DFT results

crystal, symmetry, case, functional, remark, result, lab value
In3 Sc1 Se6, "R3m, rhombohedral", -, rVV10, -, lowest optical phonon at the zone centre (negative if imaginary) -72.63 cm⁻¹, -
TaWMo2S8, P3m1, +1.5% biaxial strain in the (0001) plane, MVS, -, calculated band gap 0.00 eV, -
Cu2 Ta1, "I4/mmm, tetragonal", -, GGA-PBEsol, -, density of states within about 0.4 eV of the Fermi level 0.717 states/eV per atom; shear modulus (Hill average) 52.08 GPa; Young's modulus (Hill average) 142.8 GPa; highest zone-centre vibration of the computed cell 231.0 cm⁻¹; Drude plasma energy (mean over directions) 7.312 eV; Drude plasma energy (in the basal plane) 7.845 eV, -
Mg3 Si2, "P4/mbm, tetragonal", -, r²SCAN, -, formation energy -0.05 eV per atom, -
Au5 Nb1, "Cmmm, orthorhombic", -0.8% axial strain in the [001] direction, GGA-PBEsol, -, lowest optical phonon at the zone centre (negative if imaginary) 59.64 cm⁻¹, -
inverse Heusler Mn2RuSn, F-43m, -, LDA (VWN), -, net magnetic moment 1.69 μB per atom, -
Ba1 Ga4 O8 Sr1, "F-43m, cubic", -, r2SCAN+D4, -, static dielectric constant 13.4, -
Cd1 Hg3 Se3 Te1, "R3m, rhombohedral", -, vdW-DF2, -, formation energy -0.29 eV per atom, -
Al2 B1 In1 Sb4, "R3m, rhombohedral", -, BLYP, doubtful: it includes the strain energy of another functional's geometry, formation energy 0.03 eV per atom, -
thortveitite-type indium disilicate, -, -2.4% axial strain in the [010] direction, r²SCAN, without LO-TO splitting, highest zone-center phonon frequency 1146 cm⁻¹, unstrained In2Si2O7 (C2/m): highest zone-centre phonon 1175 cm⁻¹ (infrared spectroscopy)
cristobalite-type germanium dioxide, "P4_12_12, tetragonal", -, r²SCAN, -, volume 14.7 Å³ per atom, GeO2 (P42/mnm): volume 9.26 Å³/atom (diffraction)
Hf2Zn2Sn, Cmmm, -, PET-OMat-S (machine-learned potential), without LO-TO splitting, highest zone-center phonon frequency 236 cm⁻¹, -
Sc6NiPd2Zn3, Cmmm, -, HSE06, -, calculated band gap 0.00 eV, -
Mg1 N1 Y3, "Pm-3m, cubic", "+3% biaxial strain parallel to (001), zero out-of-plane strain", LDA (VWN), "doubtful: the average over energy may be far from the value at the Fermi level itself, and can even change the other way", density of states within about 0.2 eV of the Fermi level 1.109 states/eV per atom, -
S2 Te1 Y2, "P-3m1, trigonal", -, HSE06, -, calculated smallest direct gap 2.891 eV; hole mass (harmonic mean over directions) 0.392 m_e, -
zircon-type calcium chromate, -, -, PET-OMAD-S (machine-learned potential), -, bulk modulus 75 GPa, bulk modulus 103.7 GPa